compound; symmetry; observed; method; K0 [GPa]
B20 CrGe; P213; -; GGA-PBEsol; 172
Sc2Se3; Fddd; -; r2SCAN+rVV10; 54
alpha-tin monosulfide; -; bulk modulus 36.6 GPa (synchrotron powder XRD under pressure); r2SCAN+rVV10; 33
La3Th3Si4; Amm2; -; r²SCAN; 73
Li2Co5GeB2; P4/mbm; -; r²SCAN; 161
tetragonal CaPt4Si2; P4_2/mnm; -; r²SCAN; 184
triclinic Mn13Ge2; P-1; -; r²SCAN; 80
BaBi2W4O16; C2/c; -; r2SCAN+rVV10; 55
monoclinic NaNbS6; Cc; -; r2SCAN+rVV10; 29
trigonal Na2BaMg(PO4)2; P-3; -; r²SCAN; 88
trigonal Na2BaS2; P-3m1; -; r2SCAN+rVV10; 38
In2Ir2O7; Fd-3m; -; r²SCAN; 217
orthorhombic iron disilicide; -; bulk modulus 243.5 GPa; r²SCAN; 197
Bi17W3O34; P1; -; r2SCAN+U+rVV10; 60
triclinic magnesium molybdate (MgMoO4); P-1; -; r²SCAN; 130
V6O13; C2/m; -; r2SCAN+U; 177